[DFT-r2SCAN] orthorhombic PtMnGe (Pnma): calculated energy band gap = 0.00 eV
[DFT-HSE06] orthorhombic BiSrO₂Br (Cmcm): calculated energy band gap = 4.24 eV
[DFT-r2SCAN] orthorhombic Gd₂CaO₄ (Cmcm): calculated energy band gap = 3.40 eV
[DFT-r2SCAN] monoclinic MoGaGdO₆ (P2₁): calculated energy band gap = 2.94 eV
[DFT-HSE06] SnTe (R3m): calculated energy band gap = 0.49 eV [measured: SnTe (rock salt, Fm-3m): band gap = 0.18 eV]
[DFT-HSE06] sulvanite Cu3NbTe4 (P-43m): calculated energy band gap = 1.52 eV
[DFT-PBE] tetragonal Cs₆OI₂ (P4/mnc): calculated energy band gap = 0.00 eV
[r2SCAN+U] tetragonal OsFeSr₂O₆ (P4/m): calculated energy band gap = 1.03 eV
[GW (G0W0 from r2SCAN)] Li3TaO4 (P2/c), start: r²SCAN: calculated energy band gap = 7.00 eV [measured: Li3TaO4 (alloy, Fm-3m): band gap = 4.65 eV]
[DFT-HSE06] orthorhombic ZrCuCsSe₃ (Cmcm): calculated energy band gap = 1.01 eV
[DFT-HSE06] monoclinic As₂SeS₂ (Cc): calculated energy band gap = 1.94 eV [measured: As2SeS2 (amorphous): optical gap = 1.79 eV (298 K, photon energy where absorption coefficient is about 8 cm-1, optical transmission)]
[DFT-r2SCAN] tetragonal Al₄Zn₅V₃ (I4/mmm): calculated energy band gap = 0.00 eV
[DFT-HSE06] tetragonal ZnAg₂GeTe₄ (I4̄2m): calculated energy band gap = 0.34 eV
[r2SCAN+U] Ag2MnPdF6 (P21/c): calculated energy band gap = 1.53 eV
[an optimally tuned hybrid with spin-orbit coupling] orthorhombic Hg₃Cs₂Te₄ (Ibam): calculated energy band gap = 2.07 eV
[DFT-HSE06] rhombohedral CeSrN₂ (R3̄m): calculated energy band gap = 0.85 eV
[r2SCANh] tetragonal Co₂CuO₄ (I4₁/amd): calculated energy band gap = 1.72 eV [measured: Co2CuO4 (spinel, Fd-3m): optical gap = 1.38 eV (powder, direct transition, 32 nm crystallites, diffuse reflectance)]
[DFT-HSE06] trigonal AlPb₂Cl₇ (P31m): calculated energy band gap = 4.41 eV
[r2SCAN+U] monoclinic ordered Na₀.₅Li₀.₅VO₃ (C2/c): calculated energy band gap = 3.49 eV
[r2SCAN+rVV10] tetragonal ordered LiSn₀.₅Si₀.₅Se₂ (I4̄2m): calculated energy band gap = 1.72 eV
[DFT-r2SCAN] YAsS (P4/nmm): calculated energy band gap = 0.00 eV
[DD-RSH-CAM] hexagonal CaCl₂ (P6̄2m): calculated energy band gap = 7.59 eV [measured: CaCl2 (Pnnm): band gap = 10.5 eV (single crystal, XPS and quantum yield)]
[r2SCAN+U+rVV10] HgMnWBr7 (C2/m): calculated energy band gap = 2.29 eV
[DFT-r2SCAN] orthorhombic ZnPtCa₂ (Pmn2₁): calculated energy band gap = 0.00 eV